Simulation summary

crystal, symmetry, theory, remark, magnetic moment [Bohr magnetons per atom], observed
Cd2Sn2BiP3, C2, r²SCAN+rVV10, -, 0.00, -
GeBr2F2, C2/c, r²SCAN+rVV10, -, 0.00, -
Ho3CBi, Pm-3m, r²SCAN+rVV10, 4f moments left out, 0.00, -
Sn4GeTe4Se, R3m, r²SCAN+rVV10, -, 0.00, -
La2InN, P63/mmc, DFT-r2SCAN, the magnetic order is undecided, 0.22, -
K8Ag8Bi7ScCl40, P-1, HSEsol, -, 0.00, -
β-BaB2O4, -, DFT-r2SCAN, -, 0.00, -
ScPtSi, Pnma, r²SCAN+rVV10, -, 0.00, -
TaTeCl9, C2/c, r²SCAN+rVV10, -, 0.00, -
Gd7Sc8RhO16, C2/m, DFT-r2SCAN, the magnetic order is undecided, 0.26, -
LaMg8Al4, I4/mmm, DFT-r2SCAN, -, 0.00, -
LuSc2N3, P-3m1, DFT-HSE06, -, 0.00, -
YFe3, P6_3/mmc, DFT-r2SCAN, -, 1.62, "YFe3 (R-3m): net moment = 1.33 μB/atom (at 2 K, by SQUID magnetometry, on a polycrystal)"
HgCd2SeS2, Cmc21, r²SCAN+rVV10, -, 0.00, -
GeSi3Te4, Pm-3m, r²SCAN+rVV10, -, 0.00, -
SiAs4Se8, F-43m, HSE06+D3, -, 0.00, -